Simulation summary

Calculations on AuHfNi (I4mm) with DFT-r2SCAN yield a volume of 16.1 Å³/atom.

With DFT-r2SCAN, we obtain for Ge$_4$Pd$_6$Y (P-6m2) a volume of 16.3 Å³/atom.

With DFT-r2SCAN, we obtain for BaNpO$_6$Sc (P-31c) a volume of 16.7 Å³/atom.

Calculations on MgMn$_2$O$_7$Sr$_3$ (Pmm2) with r2SCAN+U yield a volume of 13.1 Å³/atom.

With r2SCAN+U, we obtain for Cl$_5$Np$_2$O$_2$ (C2/m) a volume of 26.6 Å³/atom.

Calculations on Pd2AgAl8 (C2/m) with DFT-r2SCAN yield a volume of 16.0 Å³/atom.

With r2SCAN+rVV10, we obtain for Tl2CePuS4 (P2/m) a volume of 27.5 Å³/atom.

Calculations on EuGeH$_2$Ni (P6$_3$/mmc) with DFT-r2SCAN yield a volume of 12.7 Å³/atom.

Calculations on BaCeMnN$_4$ (P2$_1$/m) with DFT-r2SCAN yield a volume of 16.2 Å³/atom.

With r2SCAN+U, we obtain for K4CuNi3F12 (Im-3m) a volume of 12.9 Å³/atom.

Calculations on La$_2$Sn$_5$ (Cmmm) with DFT-r2SCAN yield a volume of 28.5 Å³/atom. In experiments on La2Sn5 (Cmmm), the volume is 27.70 Å³/atom (293 K, diffraction).

With r2SCAN+rVV10, we obtain for Bi$_2$Br$_9$Cs$_2$K (P-3m1) a volume of 37.4 Å³/atom.

With DFT-r2SCAN, we obtain for LaPdAuGe2 (I-4m2) a volume of 20.1 Å³/atom.

With r2SCAN+rVV10, we obtain for Cs$_4$Se$_4$Th (C2/m) a volume of 38.7 Å³/atom.

Calculations on Ba$_8$Pt$_3$Si$_{43}$ (R32) with DFT-r2SCAN yield a volume of 20.7 Å³/atom.

With DFT-r2SCAN, we obtain for CuHfZn$_4$ (P4/mmm) a volume of 14.6 Å³/atom.

Calculations on Au$_2$KO$_4$ (I4$_1$/a) with DFT-r2SCAN yield a volume of 15.4 Å³/atom.

With r2SCAN+rVV10, we obtain for Bi$_8$Pd$_3$Sr$_4$ (P-4m2) a volume of 29.9 Å³/atom.

With DFT-r2SCAN, we obtain for Rh$_4$SiZn$_3$ (R-3m) a volume of 13.0 Å³/atom.

Calculations on CdO$_{12}$P$_4$Sr (P2$_1$/c) with DFT-r2SCAN yield a volume of 13.2 Å³/atom.

With DFT-r2SCAN, we obtain for BeF$_3$Rb (P2$_1$2$_1$2$_1$) a volume of 16.2 Å³/atom.

Calculations on Ag$_3$Y$_3$Zn$_8$ (Immm) with DFT-r2SCAN yield a volume of 18.2 Å³/atom.

With r2SCAN+rVV10, we obtain for AgBr$_8$KSc$_2$ (P2/m) a volume of 30.0 Å³/atom.

With r2SCAN+rVV10, we obtain for Li2SrSiTe4 (I-42m) a volume of 29.6 Å³/atom.